Formula	Space group	Case	Functional	Result	experimental value
rutile SnO2	P42/mnm, no. 136	started as rutile	PBEsol on HSE06 bands+SOC	isotropic average of the electron mobility at T = 300 K 340.1 cm²/Vs; 300 K electron mobility parallel to the basal plane 291.2 cm²/Vs; electron mobility (∥ c, 300 K) 437.8 cm²/Vs	electron mobility = 240 cm²/(V s) (rutile, single crystal, 300 K, Hall mobility), electron mobility = 255 cm²/(V s) (cassiterite, lattice mobility), electron mobility = 250 cm²/(V s) (rutile)
collapsed tetragonal CaFe2As2	I4/mmm, no. 139	-	DFT (PBEsol)	V/N 16 Å3/atom	-
ZrVC2	R-3m, no. 166	-	DFT (r2SCAN)	V/N 11 Å3/atom	-
Li2AgPb	F-43m	-	DFT (r2SCAN)	V/N 19 Å3/atom	volume = 18.61 Å³/atom (diffraction)